Computed values

- TiHfSiGe (Pm), (010) surface, 16.5 Å thick film: DFT-LDA calculated band gap 0.00 eV
- zinc blende ZnS, (110) surface, 3.8 Å thick film: HSE06@PBE calculated band gap 4.00 eV; vs expt.: bulk ZnS (β, F-43m): band gap = 3.6 eV (0 K)
- Al₄Cu₂Ni (R3m), (112̄0) surface, 6.9 Å thick film: GGA-PBE calculated band gap 0.00 eV
- ε-indium monoselenide (P6̄m2), 2D sheet, N = 3 layers: PBE+D3(BJ) calculated band gap 0.77 eV; vs expt.: InSe (P-6m2): optical gap = 1.9 eV (film, 2 layers, 300 K, photoluminescence)
- GeO2 (P43212): HSE06@PBE calculated band gap 4.91 eV; vs expt.: GeO2 (rutile, P42/mnm): band gap = 4.68 eV
- PbSr (Cmcm), (010) surface, 18.6 Å thick film: PW91 calculated band gap 0.00 eV
- ordered Ga₀.₅Al₀.₅N (R3m), (112̄0) surface, 4.7 Å thick film: HSEsol calculated band gap 2.56 eV
- AlCuNi₂ (Pmm2), (110) surface, 6.2 Å thick film: r²SCAN calculated band gap 0.00 eV
- antimony trioxide (Pccn), (001) surface, 10.8 Å thick film: GGA-PBEsol calculated band gap 1.91 eV; vs expt.: bulk Sb2O3 (Pccn): band gap = 3.32 eV (powder, UV-Vis diffuse reflectance)
- AlHf₃N (Cmcm), (110) surface, 6.3 Å thick film: GGA-PBEsol calculated band gap 0.00 eV
- ordered GeS₀.₅Se₀.₅ (P2₁/m): HSE06@PBE calculated band gap 1.42 eV; vs expt.: GeS0.5Se0.5 (alloy, Pnma): band gap = 1.38 eV (polarised absorption and photoreflectance)
- HgSnS₂ (R3m): HSEsol calculated band gap 0.92 eV
- ordered Hf₀.₅Zr₀.₅B₂ (Immm): DFT-LDA calculated band gap 0.00 eV
- AlMn₃ (Fm3̄m): DFT-LDA (remark: not the ground state) calculated band gap 0.00 eV
- PtCo₂Fe (Pmmm), (110) surface, 6.3 Å thick film: r²SCAN calculated band gap 0.00 eV
- AlBN₂ (R3m), (112̄0) surface, 4.3 Å thick film: HSE06@PBE calculated band gap 2.42 eV
- niobium tetrachloride (C2/m): HSE calculated band gap 2.04 eV
- CoRuSi₂Sb₂ (R3m), (112̄0) surface, 6.2 Å thick film: GGA-PBEsol calculated band gap 0.00 eV
- ZnCd₄MgSe₅S (Pm): HSE06@PBE calculated band gap 1.87 eV
- Sb₃GaSe₂S₂Te₂, 2D sheet: GGA-PBEsol calculated band gap 0.18 eV
- AlIn₄P₃As₂ (P1): r²SCAN calculated band gap 0.83 eV
- Nb2AlC MAX phase (P63/mmc), (10-10) surface, 13.4 Å film: GGA-PBEsol calculated band gap 0.00 eV; vs expt.: bulk Nb2AlC (MAX phase, P63/mmc): band gap = 0 eV (a metal, no gap)
- AlGaO₃ (R3c), (112̄0) surface, 9.8 Å thick film: PBEsol+D3(BJ) calculated band gap 2.29 eV; vs expt.: AlGaO3 (alloy, R-3c): band gap = 6.45 eV (film, XPS energy-loss onset)
- SnMgSe2 (R-3m): PBE0 calculated band gap 1.55 eV
- B2 AgGd: LAK calculated band gap 0.00 eV
- Ga₂In₂SSe₃ (Cm), 2D sheet, 1-layer slab: HSE06@PBE calculated band gap 2.51 eV
- chalcopyrite-type LiPN₂: GGA-PBE calculated band gap 3.80 eV
- TiHf₂Se₆ (C2/m), 2D sheet, N = 2 layers: r²SCAN calculated band gap 0.15 eV
- cinnabar mercury telluride (P3₁21), (101̄0) surface, 14.9 Å thick film: HSE06@PBE calculated band gap 1.40 eV; vs expt.: bulk HgTe (phase not stated): band gap = 0.0 eV (zero-gap material)
- Bi₃SbSeTe₅ (Cm), (010) surface, 6.5 Å thick film: LAK (remark: doubtful: the cells may differ in a second way, such as a distortion that only some of them made, so their differences needn't come from the stated change) calculated band gap 0.45 eV
- TiSnBa₂O₆ (P4mm): HSE calculated band gap 3.70 eV
- CdPb₃S₄ (R3̄m), (112̄0) surface, 4.1 Å thick film: GGA-PBEsol calculated band gap 1.97 eV